Calculated properties

Task: estimate the MACE-MPA-0 (machine-learned potential) result for HfZrN2 (P4/mmm).
Answer: volume 11.9 Å³/atom

Task: estimate the PBE+D3(BJ) result for ZnSiN2 (zinc silicon nitride) (R3m, rhombohedral).
Answer: volume 10.5 Å³/atom

Task: estimate the PBEsol result for beta-brass (CuZn) (Pm-3m).
Answer: volume 12.3 Å³/atom
Experiment gives it a volume of 12.77 Å³/atom (diffraction).

Q: What does non-SCC DFTB (tight binding) give for w-BN (P63mc) (+2% biaxial strain in the (10-10) plane)?
A: The volume is 6.6 Å³/atom.
As measured, unstrained BN (F-43m) has a volume of 5.91 Å³/atom (diffraction).